First-principles data

In the lab, CuRh2S4 (Fd-3m) shows a = 9.788 Å (cuprorhodsite). Calculations on thiospinel CuRh₂S₄ with BLYP yield a lattice constant a of 10.077 Å.
When ZnB12O14(OH)10 (P21/c) is measured, the volume is 8.94 Å³/atom (296 K, diffraction). Calculations on monoclinic ZnB₁₂O₁₄(OH)₁₀ [P2₁/c, #14] with r2SCAN+D4 yield a mean atomic volume of 8.8 Å3/atom.
Calculations on paraelectric SbSI [Pnma] with r2SCAN yield a cohesive energy (E_c) of 2.62 eV/atom.
Calculations on MoSi2-type OsAl₂ with BLYP yield a heat of formation of -0.59 eV/atom.
In the lab, CuWO4 (P-1) shows a band gap of 2.3 eV (triclinic, wolframite-related, 300 K, optical absorption). Calculations on triclinic copper tungstate with PBE0 yield a theoretical band gap of 4.34 eV.
With r2SCAN, we obtain for monoclinic Li₂In₂SiS₆ [Cc, #9] a cohesive energy (E_c) of 3.79 eV/atom.
With r2SCAN, we obtain for cubic HfRh₃ [Pm3̄m, #221] a heat of formation of -0.80 eV/atom.
Calculations on orthorhombic La₃LuSe₆ [Pnnm, #58] with LDA yield a heat of formation of -2.01 eV/atom.
In the lab, YCu2 (Imma) shows a = 4.308, b = 6.891, c = 7.303 Å (diffraction, on the paper's own axes). Calculations on YCu2 [Imma] with SCAN yield a lattice constant a of 4.260 Å, a unit-cell parameter b of 6.869 Å and a lattice constant c of 7.149 Å.
In the lab, Ti3SiC2 (P63/mmc) shows a Debye temperature of 620 K (calorimetric, T^3 term of the heat capacity). Calculations on Ti3SiC2 [P63/mmc] with HSE06 yield a Debye characteristic temperature of 849 K.
Measurements on Si (Fd-3m) find a bulk modulus of 99.2 GPa. Calculations on silicon-I with RPBE yield a bulk elastic modulus of 85 GPa.
In the lab, AuSe (C2/m) shows a = 8.355, b = 3.663, c = 6.262 Å (X-ray diffraction, on the paper's own axes). Calculations on AuSe [C2/m] with r2SCAN+D4 yield a lattice constant a of 8.493 Å, a unit-cell parameter b of 3.685 Å, a lattice constant c of 6.354 Å and a β of 105.29 °.